InS [Fm-3m] by LDA => elastic stiffness c44 17.25 GPa
MgCdSn2O6 [R3] by MACE-MPA-0 (machine-learned potential) => elastic stiffness c44 42.42 GPa, ν_VRH 0.315, speed of sound (longitudinal, polycrystalline) 5.795 km s⁻¹, transverse sound velocity vt of the polycrystalline aggregate 3.009 km s⁻¹, ΘD (elastic) 431.9 K
P2TaV [P4/mmm] by PET-OMat-S (machine-learned potential) (remark: not the ground state) => elastic stiffness c44 31.39 GPa, ν_VRH 0.345
Ag2Cu3 [R-3m] by SevenNet-l3i5 (machine-learned potential) => elastic stiffness c44 26.25 GPa, ν_VRH 0.377, speed of sound (longitudinal, polycrystalline) 4.081 km s⁻¹, transverse sound velocity vt of the polycrystalline aggregate 1.812 km s⁻¹, ΘD (elastic) 250.0 K
N2Zr3 [R3m] by PET-OMat-S (machine-learned potential) => elastic stiffness c44 33.05 GPa, ν_VRH 0.343, speed of sound (longitudinal, polycrystalline) 5.951 km s⁻¹, transverse sound velocity vt of the polycrystalline aggregate 2.912 km s⁻¹, ΘD (elastic) 397.8 K
Zn4GeSi3As8 [P-4] by MACE-MPA-0+D3(BJ) (machine-learned potential) => elastic stiffness c44 42.89 GPa, ν_VRH 0.327, speed of sound (longitudinal, polycrystalline) 4.895 km s⁻¹, transverse sound velocity vt of the polycrystalline aggregate 2.485 km s⁻¹, ΘD (elastic) 296.9 K
TiWCu2 [P4mm] by EAM (force field) (remark: doubtful: it relaxed to a cell whose proportions differ from the given one's by over 8%) => elastic stiffness c44 93.46 GPa, ν_VRH 0.320, speed of sound (longitudinal, polycrystalline) 4.880 km s⁻¹, transverse sound velocity vt of the polycrystalline aggregate 2.513 km s⁻¹, ΘD (elastic) 343.2 K
Pb2S2SeZn [P3m1] by PET-OMAD-S (machine-learned potential) => elastic stiffness c44 29.84 GPa
AlGa3In2N6 [P3m1] by GFN1-xTB (tight binding) => elastic stiffness c44 31.50 GPa, ν_VRH 0.309, empirically predicted hardness HV 6.028 GPa, speed of sound (longitudinal, polycrystalline) 5.187 km s⁻¹, transverse sound velocity vt of the polycrystalline aggregate 2.728 km s⁻¹, ΘD (elastic) 375.2 K
Co4Fe5Ni3Pt2 [P4mm] by EAM (force field) => elastic stiffness c44 120.5 GPa
NW [P6_3mc] by CHGNet 0.3.0 (machine-learned potential) => elastic stiffness c44 21.54 GPa, ν_VRH 0.431, speed of sound (longitudinal, polycrystalline) 4.761 km s⁻¹, transverse sound velocity vt of the polycrystalline aggregate 1.656 km s⁻¹, ΘD (elastic) 245.5 K
CoMnNi6 [P4/mmm] by MEAM (force field) => elastic stiffness c44 109.8 GPa, ν_VRH 0.308, speed of sound (longitudinal, polycrystalline) 5.827 km s⁻¹, transverse sound velocity vt of the polycrystalline aggregate 3.070 km s⁻¹, ΘD (elastic) 457.7 K
N2NbTi [P-6m2] by PET-OMAD-S (machine-learned potential) => elastic stiffness c44 120.6 GPa, ν_VRH 0.272, speed of sound (longitudinal, polycrystalline) 8.109 km s⁻¹, transverse sound velocity vt of the polycrystalline aggregate 4.535 km s⁻¹, ΘD (elastic) 700.8 K
Li2Fe3NbO8 [R-3m] by MACE-MPA-0 (machine-learned potential) (remark: not the ground state) => elastic stiffness c44 47.55 GPa, ν_VRH 0.296, speed of sound (longitudinal, polycrystalline) 6.602 km s⁻¹, transverse sound velocity vt of the polycrystalline aggregate 3.554 km s⁻¹, ΘD (elastic) 522.1 K
AlN4Y3 [R-3m] by SevenNet-0 (machine-learned potential) => elastic stiffness c44 91.11 GPa
RuCoPtSi6 [P3m1] by PET-OMat-S (machine-learned potential) => elastic stiffness c44 49.59 GPa, ν_VRH 0.384, speed of sound (longitudinal, polycrystalline) 5.651 km s⁻¹, transverse sound velocity vt of the polycrystalline aggregate 2.452 km s⁻¹, ΘD (elastic) 336.1 K
Sn2SbI [P4/mmm] by PET-MAD-S 1.6 (machine-learned potential) => elastic stiffness c44 1.56 GPa, ν_VRH 0.372
Al2CuTa [I4/mmm] by PET-OMat-S (machine-learned potential) => elastic stiffness c44 52.08 GPa, ν_VRH 0.393
Ba2SbNbO6 [P4/mmm] by MACE-MPA-0 (machine-learned potential) => elastic stiffness c44 43.99 GPa, ν_VRH 0.276, speed of sound (longitudinal, polycrystalline) 5.349 km s⁻¹, transverse sound velocity vt of the polycrystalline aggregate 2.975 km s⁻¹, ΘD (elastic) 395.2 K
BaBr2ClCs [P4/mmm] by MACE-MPA-0+D3(BJ) (machine-learned potential) => elastic stiffness c44 2.30 GPa
Al2LuO6Sc [R3] by MACE-MPA-0 (machine-learned potential) => elastic stiffness c44 95.54 GPa, ν_VRH 0.294, speed of sound (longitudinal, polycrystalline) 7.303 km s⁻¹, transverse sound velocity vt of the polycrystalline aggregate 3.942 km s⁻¹, ΘD (elastic) 595.8 K
Ag by PBE => elastic stiffness c44 41.62 GPa, ν_VRH 0.364, speed of sound (longitudinal, polycrystalline) 3.578 km s⁻¹, transverse sound velocity vt of the polycrystalline aggregate 1.653 km s⁻¹, ΘD (elastic) 212.3 K [observed: C44 46.12 GPa (single crystal, 293 K, adiabatic), Poisson's ratio 0.367 (isotropic), longitudinal speed of sound 3.65 km/s (polycrystal, 295 K), transverse speed of sound 1660 m/s, Debye temperature 225 K (fcc)]
As5Ga6P [P3m1] by GFN1-xTB (tight binding) => elastic stiffness c44 26.02 GPa, ν_VRH 0.288, empirically predicted hardness HV 4.321 GPa, speed of sound (longitudinal, polycrystalline) 4.482 km s⁻¹, transverse sound velocity vt of the polycrystalline aggregate 2.444 km s⁻¹, ΘD (elastic) 282.1 K
Ti2Fe4SnC [R-3m] by PET-OMat-S (machine-learned potential) => elastic stiffness c44 45.59 GPa
C2SiZr [P3m1] by PET-MAD-S 1.6 (machine-learned potential) => elastic stiffness c44 33.10 GPa, ν_VRH 0.313
Al7Co4Cu3 [P3m1] by MACE-MPA-0 (machine-learned potential) => elastic stiffness c44 55.05 GPa, ν_VRH 0.323, speed of sound (longitudinal, polycrystalline) 5.929 km s⁻¹, transverse sound velocity vt of the polycrystalline aggregate 3.031 km s⁻¹, ΘD (elastic) 429.8 K
GaSe [P-6m2] by PET-MAD-S 1.6+D3(BJ) (machine-learned potential) => elastic stiffness c44 9.10 GPa [observed: C44 10.4 GPa (Brillouin scattering by Chiang et al.)]
C2SiW [P6_3mc] by MACE-MPA-0 (machine-learned potential) => elastic stiffness c44 79.89 GPa
AuGaO2 [R-3m] by MACE-MPA-0 (machine-learned potential) => elastic stiffness c44 31.69 GPa, highest zone-center phonon frequency of the computed cell 549.3 cm-1, ν_VRH 0.336, speed of sound (longitudinal, polycrystalline) 4.471 km s⁻¹, transverse sound velocity vt of the polycrystalline aggregate 2.221 km s⁻¹, ΘD (elastic) 318.5 K
B3N2P [P6_3/mmc] by GFN1-xTB (tight binding) (remark: doubtful: it relaxed to a cell whose proportions differ from the given one's by over 8%) => elastic stiffness c44 3.56 GPa, ν_VRH 0.351
InGa4As2Sb3 [I-4m2] by PET-OMAD-S+D3(BJ) (machine-learned potential) => elastic stiffness c44 31.69 GPa, ν_VRH 0.305, empirically predicted hardness HV 3.820 GPa, speed of sound (longitudinal, polycrystalline) 3.962 km s⁻¹, transverse sound velocity vt of the polycrystalline aggregate 2.099 km s⁻¹, ΘD (elastic) 234.9 K
BInNP [P3m1] by r²SCAN+D3(BJ)-ATM => elastic stiffness c44 51.36 GPa, ν_VRH 0.260, speed of sound (longitudinal, polycrystalline) 6.931 km s⁻¹, transverse sound velocity vt of the polycrystalline aggregate 3.946 km s⁻¹, ΘD (elastic) 544.8 K